Computed values

Ga4Al2P4S3 (Imm2); r²SCANh; volume 21 Å³ per atom
Zr4CoNi (I422, no. 97); GGA-PBEsol; volume 18 Å³ per atom
Y3Mg3N5 (11-22) surface (P63/mmc, no. 194); r²SCAN; surface energy 1.9 J/m²
Hf(CN2)2 (C2/c, no. 15); HSE; computed least direct gap 3.84 eV
Zn12GaAl3Sb8Te10 (P1), (100) surface; r²SCAN; surface energy 0.7 J/m²
NaCaHgAlS4 (Pc); GGA-PBEsol; computed band gap 1.8 eV
LiInF2 (I4/mcm, no. 140); r²SCAN+rVV10; density 4.71 g/cm³; energy above competing phases 108 meV/atom; cohesive energy 3.97 eV/atom
Bi6IrO12 (R-3, no. 148), temperature: 300; Boltzmann equation in r²SCAN; mean width of the phonons, as a share of their frequency, at 300 K by the Boltzmann equation in r2SCAN 4.05 %; share of the lattice thermal conductivity that is tunnelling between modes at 300 K by the Boltzmann equation in r2SCAN 20.50 %
HgSi18C18 (P3m1, no. 156); HSE; computed band gap 0.1 eV
RaTaNbSe4 (Pbcm, no. 57); phonons at Γ and the response to a field (r²SCAN); static permittivity, as AMSET was given it 15.6; polar phonon's effective energy 11 meV
cubic BaFeO3 (Pm-3m); r²SCAN; volume 12 Å³ per atom [measured: BaFeO3 (R3m): volume 13.08 Å³/atom (293 K, diffraction)]
Na2CaCrRe2B6P12 (Cm, no. 8); HSE; net magnetic moment 0.0 μB per atom
Ba3PdO4 (I4/mmm); HSE; computed least direct gap 3.69 eV; computed band gap with spin-orbit coupling 3.67 eV
orthorhombic-I ZrO2 (Pbca, no. 61); r²SCAN; density 5.77 g/cm³; energy above competing phases 9 meV/atom; cohesive energy 7.52 eV/atom [measured: ZrO2 (monoclinic, P21/c): cohesive energy 7.63 eV per atom (atomization enthalpy at 298 K, thermochemical cycle); ZrO2 (phase not stated): density 6.1 g/cm³ (ceramic, approximate value)]
In2Se3 (C2); HSE; computed least direct gap 1.66 eV [measured: In2Se3 (phase not stated): smallest direct gap 1.42 eV (direct)]
Tb11CdAuGe8Si3O42 (P-3m1, no. 164), element: Ge; r²SCAN, harmonic; lowest optical phonon at Γ (negative if imaginary) by r2SCAN 46 cm⁻¹; highest phonon at Γ without the LO shift by r2SCAN 833 cm⁻¹; lowest phonon among the waves that double the cell (negative if imaginary) by r2SCAN 36 cm⁻¹; most imaginary phonon (negative, or 0 if there is none) by r2SCAN 0 cm⁻¹; top of the phonon spectrum by r2SCAN 848 cm⁻¹; mean phonon frequency by r2SCAN 388 cm⁻¹
Tl2BeSiS4 (C2, no. 5); r²SCAN; density 4.90 g/cm³; energy above competing phases 36 meV/atom; cohesive energy 3.84 eV/atom
Ca3AlO (Pm-3m), (211) surface; GGA-PBEsol; surface energy 0.9 J/m²
BaHo2NiO5 (Immm); r²SCAN; shear modulus 79 GPa; Young's modulus 202 GPa
Zr5Si4 (P41212); r²SCAN; plasma energy in r2SCAN 2.25 eV; resistivity at 300 K of a square wire 8 nm wide in r2SCAN 95.2 μΩ cm; phonon-limited resistivity at 77 K by Ziman's formula in r2SCAN 10.00 μΩ cm; Drude lifetime of the electrons at 300 K in r2SCAN 11.7 fs; rise of the phonon-limited resistivity with temperature at 300 K in r2SCAN 0.384 % per K; ratio of the highest to the lowest resistivity by direction 2.21
TiWRe2 (11-20) surface (R-3m, no. 166); r²SCAN; work function 4.8 eV
Cs7AgPb8 (Pa-3); r²SCAN+rVV10; formation energy -0.3 eV per atom
BaLa2Th(BO3)4 (P-1, no. 2); r²SCAN; formation energy -3.3 eV per atom
LaAlTeO6 (11-22) surface (P312, no. 149); r²SCAN; surface energy 1.3 J/m²